We ran DFT-r2SCAN on LiPt2Zn (#123) and found that its electron-phonon resistivity at 300 K is 4.1 μΩ cm. In experiments on CuSe (P63/mmc), the density is 5.99 g/cm³ (298 K). We ran DFT-PBEsol on CuSe (#129) and found that its ρ_calc is 6.49 g/cm³ and its total DOS at the Fermi energy is 0.66 per eV per atom. When PdP2 (#65) is calculated with DFT-r2SCAN, the net spin moment is 0.00 μB per atom. In the lab, KAsF6 (R-3) shows a highest zone-centre phonon of 703 cm⁻¹ (powder, infrared absorption). We ran r²SCAN+rVV10 on KAsF6 (P312) (remark: without LO-TO splitting) and found that its maximum zone-center phonon frequency (no LO-TO splitting) is 692 cm^-1. When Rb2ScInO4 (P2/m) (carriers: electrons) is calculated with full matrix elements in PBEsol, on HSE06's bands, the μ_e from full e–ph matrix elements is 120 cm²/Vs. When Tl3CoF6 (#166) is calculated with r²SCAN+U, the E_f is -2.05 eV atom⁻¹. When ScCu2Al (Fm-3m) is calculated with DFT-r2SCAN, the volume per atom is 14.6 Å³ per atom. When AcIrIn5 (#123) is calculated with isotropic Eliashberg theory in PBEsol, the isotropic Eliashberg T_c is 0.0 K. When CsCl-type PdAl is calculated with r²SCAN, from the elastic constants, the compressional wave speed in the polycrystal is 5.68 km/s, the polycrystalline shear wave velocity v_s is 2.78 km/s and the Debye characteristic temperature from elastic data is 376 K. When KScCl3 (P63/mmc) is calculated with r²SCAN+rVV10, the net spin moment is 0.04 μB per atom. Measurements on MgTiO3 (R-3) find a volume of 10.25 Å³/atom (diffraction). We ran DFT-r2SCAN on geikielite (MgTiO3) and found that its volume per atom is 10.2 Å³ per atom. When PbGeTe2 (#160) (temperature: 600, carriers: holes, doping: 19) is calculated with phonons at Γ and the response to a field (r²SCAN+rVV10), the static relative permittivity supplied to AMSET is 205.5 and the effective polar-mode energy E_po is 17 meV. We ran rev-vdW-DF2 on GeCl3 (R-3) and found that its volume per atom is 30.4 Å³ per atom. We ran Boltzmann equation in r²SCAN+rVV10 on KTeSe (#122) (temperature: 300) and found that its average κ_L at 300 K (BTE, r2SCAN) is 0.34 W m⁻¹ K⁻¹, its smallest principal value of the lattice thermal conductivity tensor at 300 K from the Boltzmann transport equation with r²SCAN is 0.27 W m⁻¹ K⁻¹, its ratio of maximum to minimum directional lattice thermal conductivity at 300 K from the Boltzmann transport equation with the r2SCAN functional is 1.38, its average frequency-normalised phonon broadening at 300 K from r2SCAN including dispersion interactions is 5.5 % and its coherence fraction κ_C/(κ_P + κ_C) at 300 K in vdW-corrected r2SCAN is 45 %. We ran DFT-r2SCAN on ScAu4 (I4/m) and found that its ρ_calc is 15.63 g/cm³, its formation energy with respect to competing phases is -37 meV per atom and its total DOS at the Fermi energy is 0.28 per eV per atom. Experiment gives GaF3 (R-3c) a volume of 11.77 Å³/atom (293 K, diffraction). We ran DFT-r2SCAN on rhombohedral GaF3 and found that its volume per atom is 11.6 Å³ per atom. When Li7MgB7 (#187) is calculated with DFT-r2SCAN, the net spin moment is 0.00 μB per atom. When HfGeSb2Te6 (#8) (gap: G0W0, wavelength: 1064, thickness: 500) is calculated with r²SCAN+rVV10 with independent particles and G0W0's gap, the spread in the absorption edge across light polarizations is 0.38 eV, the theoretical maximum solar cell efficiency for a film 500 nm thick is 21.2 % and the ε_∞ (IPA) is 16.24. We ran Boltzmann equation in PET-OMat, on a structure that the potential relaxed and DFT didn't on Tm2UO6 (P321) (temperature: 300) and found that its average phonon thermal conductivity at 300 K from Boltzmann transport with an ML potential is 3.64 W m⁻¹ K⁻¹, its κ_ph at 300 K along the most thermally conductive direction, from the BTE using a machine learning potential (MLP) is 3.94 W m⁻¹ K⁻¹, its lattice thermal conductivity along the least conductive direction at 300 K (BTE, machine-learned potential) is 3.48 W m⁻¹ K⁻¹, its highest-to-lowest directional ratio of lattice thermal conductivity κ_l at 300 K obtained by solving the BTE with a machine learning potential (MLP) is 1.13, its average lattice thermal conductivity without isotope scattering at 300 K from the Boltzmann transport equation with a machine-learned interatomic potential is 3.66 W m⁻¹ K⁻¹ and its mean relative phonon linewidth at 300 K (BTE, machine-learning potential) is 2.0 %. We ran DFT-r2SCAN on MgAg6Sn (P-6m2) and found that its spectral width of the hyperbolic region is 0.00 eV, its metric chroma (C*) is 12, its L* is 92, its red–green coordinate a* is -6, its CIE 1976 colour parameter b* is 10 and its smallest principal value of ħω_p is 6.62 eV. When BiWO3 (#221) is calculated with DFT-PBEsol, the spin polarization of the current (negative for minority spin) is 0.0 %. When GeNb3S6 (#193) is calculated with r²SCAN+rVV10, the smallest principal value of ħω_p is 0.97 eV, the total solar absorptance of a smooth, flat surface is 65 %, the localized surface plasmon resonance quality factor −ε_1/ε_2 at 633 nm is 0.00, the reflectance R at λ = 633 nm is 40 %, the T_vis (daylight, 10 nm thick film) is 35 % and the polarization contrast in reflectance at 633 nm is 6 points. When BaHgO2 (#166) is calculated with r²SCAN+rVV10 with independent particles and HSE06's gap, where absorption reaches 1 per μm, the absorption onset (α = 1 μm⁻¹) is 4.06 eV. When CsHgSb (#187) is calculated with optB86b-vdW, the volume per atom is 39.9 Å³ per atom. When Cs2AgNbTe4 (Fddd) is calculated with r²SCAN+rVV10 (remark: without LO-TO splitting), the maximum zone-center phonon frequency (no LO-TO splitting) is 263 cm^-1. When Nb2In7C (#166) is calculated with DFT-PBEsol, the ρ_calc is 7.82 g/cm³ and the total DOS at the Fermi energy is 0.43 per eV per atom. We ran DFT-r2SCAN on Na2HfF6 (#15) and found that its net spin moment is 0.00 μB per atom. When chalcopyrite LiGaTe2 (I-42d) is calculated with PBE0, the volume per atom is 29.9 Å³ per atom. We ran DFT-r2SCAN on CdGeN2 (#33) and found that its ε_∞ (r2SCAN) is 6.11. We ran DFT-r2SCAN on MoReGa5Ge (Cmmm) and found that its net spin moment is 0.00 μB per atom. When ZrGeSb (Pnma) is calculated with DFT-PBEsol, the ρ_calc is 7.63 g/cm³ and the total DOS at the Fermi energy is 0.43 per eV per atom. When K2Hf2P3F (#166) is calculated with DFT-r2SCAN, the ρ_calc is 5.35 g/cm³, the cohesive energy E_c is 4.76 eV atom⁻¹ and the total DOS at the Fermi energy is 0.09 per eV per atom.